* ε-InSe, free-standing 2D crystal, 2-layer slab: PBE+D3(BJ) ionization potential 5.6 eV
* AlBN2, (11-20) film, about 7 Å thick, with As for the outermost N: PBE+D3(BJ) ionization potential 5.2 eV
* ferroelectric LiTaO3 in R3c, (11-20) surface, 10.3 Å film: DFT-PBEsol ionization potential 6.8 eV
* ordered In0.5Al0.5P0.5Sb0.5(11-20) surface in P3m1, 8.6 Å slab: DFT-PBE ionization potential 5.1 eV
* Si3H, free-standing 2D crystal: DFT-r2SCAN ionization potential 5.0 eV
* ordered Hf0.5Ti0.5O2(100) surface in C2/m, 10.1 Å slab: DFT-PBEsol ionization potential 6.0 eV
* PbSn3O4 in Amm2, free-standing 2D crystal, 2-layer slab: DFT (LDA) (remark: doubtful) ionization potential 4.1 eV
* ordered Ge0.5Si0.5O2(110) surface in C222_1, 5.1 Å slab: DFT (LDA) ionization potential 8.8 eV
* TiWO5 in Pmn21, (100) surface, 9.5 Å film: HSEsol ionization potential 7.6 eV
* ordered Ge0.25Si0.75(11-20) surface in P3m1, film thickness: 9.6 Å, termination: H: DFT-PBEsol ionization potential 4.6 eV
* Mg5Zn2O7(001) surface in C2/m, 13.2 Å slab: PBE+D3 ionization potential 4.4 eV
* ordered AlSe0.5S0.5 in R3m, free-standing 2D crystal, 4-layer slab: PBE+D3 (remark: doubtful) ionization potential 5.5 eV
* InGaAs2 in R3m, (11-20) surface, 6.3 Å film: DFT-PBE ionization potential 5.0 eV
* rutile GeO2(100) surface, 4.4 Å slab: DFT-PBEsol ionization potential 8.6 eV
* SnSe, (001) film, about 12 Å thick: DFT (LDA) ionization potential 4.5 eV
* K4ZnPAs(11-20) surface in R3m, 14.1 Å slab: PW91 ionization potential 2.4 eV
* BeTe(110) surface in F-43m, 13.9 Å slab: DFT-PBE ionization potential 5.2 eV
* ordered In0.6Al0.4P(11-20) surface in R3m, 8.1 Å slab: DFT-PBEsol ionization potential 5.4 eV
* ordered W0.5Mo0.5Te2 in C2/m, free-standing 2D crystal, 2-layer slab: optB88-vdW ionization potential 4.8 eV
* AuTlI4 in P2_1/c, free-standing 2D crystal, 2-layer slab: rev-vdW-DF2 ionization potential 6.0 eV
* WSSe, neutral W vacancy in a sheet, calculated in a cell of 36 atoms: HSE06@PBE (remark: doubtful) ionization potential 5.4 eV
* Ga3Al2P5 in Cm, (010) surface, 5.7 Å film: HSE06@PBE ionization potential 6.0 eV
* GaP(110) surface, 3.9 Å slab: DFT-PBEsol ionization potential 5.6 eV [measured: ionisation energy 6.01 eV ((110) face)]
* alpha-GeSe in Pnma, free-standing 2D crystal, 1-layer-thick film: DFT (LDA) ionization potential 4.8 eV [measured: GeSe (orthorhombic (GeS-type, Pnma)): ionisation energy 5.47 eV (photoemission)]
* corundum-type In2S3(0001) surface, 11.9 Å slab: HSE06@PBE ionization potential 7.4 eV
* MgSb2O6(100) surface in P4_2/mnm, 4.7 Å slab: PBE0@PBE ionization potential 9.8 eV
* In3Ga2As5 in Cm, (010) surface, 4.2 Å film: DFT-PBE ionization potential 5.2 eV
* LiBC5 in Amm2, (010) surface, 7.6 Å film: DFT-PBE ionization potential 5.3 eV
* ferroelectric LiNbO3(11-20) surface, 10.3 Å slab: DFT-PBE ionization potential 7.1 eV
* TiS2(110) surface in I-42d, 5.7 Å slab: DFT-PBEsol (remark: doubtful: the cells may differ in a second way, such as a distortion that only some of them made, so their differences needn't come from the stated change) ionization potential 6.5 eV
* Cs2SiF6(110) surface in Fm-3m, 9.4 Å slab: DFT-PBEsol ionization potential 7.8 eV
* HfSSe in C2/m, free-standing 2D crystal, 1-layer-thick film: r2SCAN+rVV10 ionization potential 6.2 eV